VWC in I-4m2, no. 119 by PET-MAD-S 1.6 (machine-learned potential) (remark: without LO-TO splitting) → highest-frequency Γ mode without LO–TO splitting 799 1/cm
half-Heusler TiNiSn by DFT-PBEsol (remark: without LO-TO splitting) → highest-frequency Γ mode without LO–TO splitting 254 1/cm [observed: highest zone-centre phonon 255 cm⁻¹ (Raman spectroscopy)]
CaI2 in Pnnm by PET-OMAD-S (machine-learned potential) (remark: without LO-TO splitting) → highest-frequency Γ mode without LO–TO splitting 185 1/cm
BeZnS2 in P-4m2, no. 115 by PET-OMAD-S (machine-learned potential) (remark: without LO-TO splitting) → highest-frequency Γ mode without LO–TO splitting 571 1/cm